DFT results

Task: estimate the r²SCAN result for tetragonal thallium palladium fluoride (TlPdF$_6$) (space group P4$_2$/m).
Answer: bulk modulus 91 GPa

Q: What does r2SCAN+rVV10 give for orthorhombic manganese thorium selenide (MnThSe$_3$) (space group Cmcm)?
A: The formation energy is -1.6 eV per atom.

Task: estimate the r²SCAN result for monoclinic lithium copper vanadium oxide (Li$_3$Cu$_3$V$_2$O$_8$) (space group Pm).
Answer: calculated least direct gap 1.33 eV

Task: estimate the rev-vdW-DF2 result for orthorhombic PNCl$_2$ (space group Ama2).
Answer: volume 22 Å³ per atom
Measurements on PNCl2 (Pnma) find a volume of 23.65 Å³/atom (diffraction).